Benchmark for BCl (P42/nmc)

Lattice constant c. Calculations give 5.57 Å with HSE06+D3. Experiment gives 5.45 Å (single crystal, single-crystal X-ray diffraction).

Lattice constant a. Calculations give 8.287 Å with HSE06+D3. Measurements give 8.09 Å (diffraction).